NbPtS4 (space group C2/m), at a pressure of 0.5 GPa
functional: LDA
theoretical VBM–CBM gap: 0.0 eV

fcc Ru
functional: PBE
atomic volume: 14 Å³/atom
observed: Ru (P63/mmc): volume = 13.55 Å³/atom (diffraction)

WSTe, 2D sheet, biaxial in-plane strain ε = +0.5%
functional: Stillinger-Weber (force field)
wavenumber of the lowest-lying optical phonon at the Brillouin zone centre (negative if imaginary): 140.6 cm⁻¹

LuGa2AlSe6 (space group R3)
functional: HSE06@PBE
remark: doubtful: the step to a band edge, which was taken from another method's bands, may not hold here
theoretical smallest valence-to-conduction band gap at the same k-point: 0.889 eV

delta-MoN (space group P63mc)
functional: PBE
unit-cell parameter a: 5.747 angstrom
unit-cell edge length c: 5.654 angstrom
volumetric mass density: 9.033 g/cm³
average distance from each atom to its closest neighbor: 2.146 angstrom
shortest center-to-vertex distance in the N coordination polyhedron: 2.131 angstrom
maximum first-shell N–neighbour separation r_max: 2.226 angstrom
observed: a = 5.742, c = 5.619 Å (hexagonal delta, powder XRD); MoN (hexagonal): density = 9.18 g/cm³ (theoretical density)

ZrPtAs2Cl2 (space group P2/m)
functional: optB88-vdW
average DOS within approximately ±0.2 eV of the Fermi level: 0.352 states/eV per atom

Zr2Sn2S7Se (space group P3m1), at a pressure of 0.5 GPa
functional: PET-OMat-S+D3(BJ) (machine-learned potential)
atomic volume: 22 Å³/atom

V3Pb (space group P63/mmc), on the lattice of V3Sn
functional: LDA
average DOS within approximately ±0.2 eV of the Fermi level: 1.392 states/eV per atom

InAuSb2 (space group P3m1)
functional: PET-OMat-S (machine-learned potential)
remark: without LO-TO splitting
ω_max(Γ): 162 cm⁻¹

Sn3S2Se4 (space group C2/m), +1% (100) biaxial strain
functional: PBE0@PBE
theoretical VBM–CBM gap: 1.8 eV

MoSSe, sheet
functional: PET-OMat-S (machine-learned potential)
remark: without LO-TO splitting
ω_max(Γ): 415 cm⁻¹

Zn2AsI (space group P3m1)
functional: MACE-MPA-0+D3(BJ) (machine-learned potential)
formation energy per atom: -0.3 eV atom⁻¹

CoNiAl2 (space group P4/mmm)
functional: r2SCAN
net magnetic moment μ: 0.2 μ_B/atom

MgSiN2 (space group P3m1)
functional: HSE06
theoretical smallest valence-to-conduction band gap at the same k-point: 2.748 eV
observed: MgSiN2 (Pna21): smallest direct gap = 6.35 eV (film, optical transmittance)

cubic LaAlO3 (space group Pm-3m)
functional: PBEsol
atomic volume: 11 Å³/atom
observed: volume = 11.11 Å³/atom (diffraction)

ScCu3In2O6 (space group C2/m)
functional: MACE-MPA-0 (machine-learned potential)
atomic volume: 14 Å³/atom

Sn3Ge3Si2 (space group Pmm2), -1% uniaxial deformation along [010]
functional: GFN1-xTB (tight binding)
atomic volume: 27 Å³/atom

RuNiCo2 (space group P4/mmm)
functional: PBEsol
remark: without LO-TO splitting
ω_max(Γ): 263 cm⁻¹

GeBi2Te4 (space group I-4m2)
functional: PET-MAD-S 1.6 (machine-learned potential)
atomic volume: 34 Å³/atom
observed: GeBi2Te4 (R-3m): volume = 29.61 Å³/atom (diffraction)

ScHfCo2 (space group Fm-3m)
functional: PBEsol
net magnetic moment μ: 0.2 μ_B/atom

double perovskite Cs2AgInBr6 (space group Fm-3m)
functional: r²SCAN+D3(BJ)
theoretical smallest valence-to-conduction band gap at the same k-point: 0.705 eV
observed: optical gap = 2.36 eV (powder, diffuse reflectance)

ZrGeO4 (space group Cmmm), +3% uniaxial deformation along [100]
functional: GW (G0W0 from PBE)
theoretical VBM–CBM gap: 2.9 eV

PbAs2Se2Te2 (space group R-3m), cell parameters taken from PbAs2S2Te2
functional: rVV10
average distance from each atom to its closest neighbor: 2.880 angstrom
average distance from the Se site to its 6 nearest neighbors: 2.960 angstrom

LaRu2Cd2B (space group P4/mmm), +1.5% (001) biaxial strain
functional: PBE
theoretical VBM–CBM gap: 0.0 eV

MgZn5O6 (space group Cm)
functional: MACE-MPA-0 (machine-learned potential)
remark: without LO-TO splitting
ω_max(Γ): 539 cm⁻¹

InAlAsSb (space group Pmm2)
functional: GW (G0W0 from PBE)
theoretical smallest valence-to-conduction band gap at the same k-point: 0.830 eV

GeSi3O8 (space group R3m)
functional: vdW-DF-C09
electron effective mass m*: 0.75 m_e

Hf2Ta5C7 (space group I4/mmm), +2% uniaxial deformation along [110]
functional: SevenNet-0 (machine-learned potential)
strain-induced change in total energy: 7.268 meV atom⁻¹
σ_uniaxial (tensile > 0): 9.919 GPa

Ga3AlO6 (space group Cm), +1.5% biaxial strain in the (001) plane
functional: HSE06@PBE
theoretical smallest valence-to-conduction band gap at the same k-point: 4.291 eV
observed: Al0.5Ga1.5O3 (alloy, monoclinic beta, C2/m): band gap = 5.15 eV (film, XPS energy loss onset)

YSc4InN6 (space group Amm2), +2.4% (001) biaxial strain
functional: PBEsol
atomic volume: 14 Å³/atom

SnSSe, 2D sheet
functional: HSE06
theoretical VBM–CBM gap: 1.7 eV

AgCrS2 (space group R3m)
functional: PBEsol
max. atomic spin moment ms: 2.599 Bohr magnetons
observed: ordered moment = 2.66 μB (for Cr, 1.5 K, neutron powder diffraction)